Calculated properties

With PBEsol, we obtain for IrCoZr2La in Cmcm (remark: without LO-TO splitting) a highest optical phonon frequency at Γ of 252 cm^-1.
Calculations on PbIn2F4 in I4/mmm with LDA (remark: without LO-TO splitting) yield a highest optical phonon frequency at Γ of 346 cm^-1.
With PBEsol, we obtain for AlIr2Ti in Fm-3m (remark: without LO-TO splitting) a highest optical phonon frequency at Γ of 315 cm^-1.
With PET-MAD-S 1.6 (machine-learned potential), we obtain for PtTa7 in I4/mmm (remark: without LO-TO splitting) a highest optical phonon frequency at Γ of 166 cm^-1.
When unstrained SiS2 (bulk chain structure of edge-sharing tetrahedra, Ibam) is measured, the highest zone-centre phonon is 630 cm⁻¹ (Raman). With PBEsol, we obtain for tetragonal SiS2 (uniaxially strained by +0.5% along [100]) (remark: without LO-TO splitting) a highest optical phonon frequency at Γ of 542 cm^-1.
With HSE06, we obtain for SnCu4SiS6 in Cm (biaxially strained by -3.6% in the (001) plane) (remark: without LO-TO splitting) a highest optical phonon frequency at Γ of 573 cm^-1.
Calculations on CaCo2SiGa in I4mm with HISS (remark: without LO-TO splitting) yield a highest optical phonon frequency at Γ of 439 cm^-1.
With r2SCAN, we obtain for BiScBa2O6 in R-3 (biaxially strained by -2% in the (0001) plane) (remark: without LO-TO splitting) a highest optical phonon frequency at Γ of 744 cm^-1.
Calculations on Cr5Te in Cmmm (pressurized to 8 GPa) with MACE-MPA-0 (machine-learned potential) (remark: without LO-TO splitting) yield a highest optical phonon frequency at Γ of 261 cm^-1.
With r2SCAN+D3(BJ), we obtain for BiTeF in P3m1 (remark: without LO-TO splitting) a highest optical phonon frequency at Γ of 177 cm^-1.
Experimentally, BeO (P63mc) has a highest zone-centre phonon of 1097 cm⁻¹ (bromellite, Raman). Calculations on bromellite (BeO) with r2SCAN+D3(BJ)-ATM (remark: without LO-TO splitting) yield a highest optical phonon frequency at Γ of 902 cm^-1.
Calculations on In3Cd2NaBa6 in Immm (biaxially strained by +2% in the (010) plane) with r2SCAN (remark: without LO-TO splitting) yield a highest optical phonon frequency at Γ of 121 cm^-1.